DFT results

Si3Ge4 (space group C2/m), at 4 GPa / DFT (r2SCAN) / volume 21 Å³/atom
ZrNbSe₄ (space group P2/m), +3% [001] uniaxial strain / r2SCAN+rVV10 / volume 24 Å³/atom
Cd₂PtO₄ (space group Cmmm) / WC / volume 14 Å³/atom
V₄Fe₅Ga (space group P4/mmm) / PET-OMat-S (machine-learned potential) / volume 12 Å³/atom
magnesium sulfide (MgS) (space group P3m1) / DFT-PBEsol / volume 23 Å³/atom [expt.: MgS (Fm-3m): volume 17.61 Å³/atom (diffraction)]
Nb₄W₃Mo₂ (space group P3̄m1) / r2SCAN+SOC / volume 17 Å³/atom
Lu₂Cu₂SrPbS₆ (space group Amm2) / DFT-PBEsol / volume 20 Å³/atom
Hf₂Zr₂CrN₅ (space group Immm), ferromagnetic (001) planes stacked antiferromagnetically / DFT-PBEsol / volume 11 Å³/atom